Computed values

According to HISS, the (110) surface plane of cubic strontium titanium fluoride (SrTiF6) in Fm-3m, cubic (slab thickness = 9.1 Å) has a computed band-gap energy of 6.33 eV.
At the r2SCAN meta-GGA level, the (110) surface of La3Cu in P4/mmm (5.1 Å film) shows an average nearest-neighbor distance of 2.968 angstrom, a geometric slab thickness excluding atomic radii of 2.910 angstrom and a min. internuclear distance of 2.896 angstrom.
At the r2SCAN meta-GGA level, a (010) surface slab of Ba-Ag-Sn compound Ba2Ag2Sn (ca. 13 Å thick, in the ordered crystal's own setting, outermost Ag sites occupied by Au) shows a computed band-gap energy of 0.00 eV.
At the r2SCAN meta-GGA level, cubic Zr-Ta-Co compound ZrTaCo4 in F-43m, cubic shows a unit-cell edge length a of 6.844 angstrom.
According to r2SCAN meta-GGA, the (001) surface plane of orthorhombic hafnium cobalt germanide (HfCoGe) in Pnma, orthorhombic (slab thickness = 10.7 Å) has an E_surf of 2.64 J m-2.
According to DFT (PBEsol), the (11-20) surface plane of rhombohedral cesium strontium bromide (CsSrBr3) in R3c, rhombohedral (slab thickness = 12.5 Å) has an E_surf of 0.20 J m-2.
At the HSE06 hybrid DFT level, monoclinic Ta-Mn-Fe-Cd compound Ta2Mn7FeCd2 in Pm, monoclinic (remark: doubtful: it includes the strain energy of another functional's geometry) shows a TaFe4Cd–TaMn4Cd mixing energy (F-43m endmembers as reference) of 0.908 meV per atom.
According to DFT (PBEsol), tetragonal Nb-Sn compound NbSn2 in I4/mcm, tetragonal has a bulk modulus K of 107 GPa.
At the DFT (PBEsol) level, orthorhombic In3Al2P3As2 in Imm2, orthorhombic shows a computed band-gap energy of 0.78 eV.
According to SevenNet-0+D3(BJ) (machine-learned potential), Sb(Ga)^× (site 3 of 7) in rhombohedral Ga7AlAs7Sb in R3m, rhombohedral (vs. pure elements, 48 atoms/cell) has a defect formation enthalpy ΔH_f of 1.37 eV.
At the HSE06 hybrid DFT level, stannite-type Cu2CdSnS4 shows a computed E_LUMO − E_HOMO of 1.106 eV.
According to DFT-LDA, In(Tl) in rhombohedral lithium silver thallium chloride (Li2AgTlCl6) in R3, rhombohedral (1 out of 4) has a computed largest spacing between adjacent energy levels near the Fermi level of 1.406 eV and a computed E_LUMO − E_HOMO of 1.072 eV.
At the r2SCAN meta-GGA level, Ni(Cu)^× (next to 6 Cu and 6 Ni) in trigonal Ni-Cu compound Ni2Cu7 in P-31m, trigonal (27-atom supercell, Ni-rich conditions) shows a defect formation enthalpy ΔH_f of 0.07 eV.
At the MACE-MPA-0 (machine-learned potential) level, tetragonal magnesium cadmium zinc sulfide (Mg2CdZn2S5) in I-4m2, tetragonal shows a G_VRH of 22.29 GPa, a modulus of elasticity (Hill average) of 59.54 GPa, an elastic stiffness coefficient c11 of 100.4 GPa, an elastic stiffness coefficient c12 of 29.64 GPa, an elastic stiffness coefficient c13 of 51.71 GPa and an elastic stiffness coefficient c33 of 76.96 GPa.
According to r²SCAN+D3(BJ), v(In)^× (site 2 of 4) in triclinic In4Ga4Se7Te in P1, triclinic (32-atom supercell) has a mean outward displacement of first-shell atoms from the defect site of -0.029 angstrom and a largest atomic shift in the host crystal of 0.745 angstrom.
At the r²SCAN+SOC level, Zn(Mg) (site 1 of 2) in rhombohedral Sr-Mg-Rh compound SrMg2Rh in R3m, rhombohedral (1 out of 16) shows a N(E) within ~0.4 eV of E_F of 0.470 states/eV per atom.
At the rMS-RPBEl level, an isolated sheet of orthorhombic CuGeO3 (1 monolayer) (remark: not the ground state) shows a maximum local spin moment of 0.657 μB.
At the r²SCAN+D3(BJ)-ATM level, a neutral H vacancy (next to 6 Rb) in Rb3KH4 in Pm-3m (32-atom cell) shows a total spin moment per cell of 1 μB and a maximum local spin moment of 0.020 μB.
At the r2SCAN meta-GGA level, the (001) surface plane of cubic barium platinum germanide (BaPtGe) in P2_13, cubic (slab thickness = 10.1 Å) shows an average nearest-neighbor distance of 2.642 angstrom, a geometric slab thickness excluding atomic radii of 8.719 angstrom and a min. internuclear distance of 2.386 angstrom.
At the HSE06 hybrid DFT level, Te substituting for Mg in ilmenite-type MgGeO3 in R-3 (1 in 8) shows a computed largest spacing between adjacent energy levels near the Fermi level of 2.335 eV and a computed E_LUMO − E_HOMO of 2.335 eV. When undoped MgGeO3 (Pbca) is measured, the optical gap is 5.68 eV (polycrystal, 295 K, diffuse reflectance).
According to r2SCAN meta-GGA, Ti substituting for Hf in Hf2FeIr in Fm-3m (1 in 16) (remark: doubtful) has a substitutional energy of 0.17 eV.
At the rVV10 level, H(i)^× in monoclinic CuP2O4H4 in P2_1/c, monoclinic (44-atom supercell) shows a total spin moment per cell of 3 μB and a maximum local spin moment of 0.624 μB.
At the DFT-LDA level, CaLaAl2Si2 in C2/m shows a N(E) within ~0.4 eV of E_F of 0.461 states/eV per atom.
At the HSE06 hybrid DFT level, the (100) surface of TiNb2Ga2 in P4/mbm (13.6 Å film) shows a computed band-gap energy of 0.00 eV.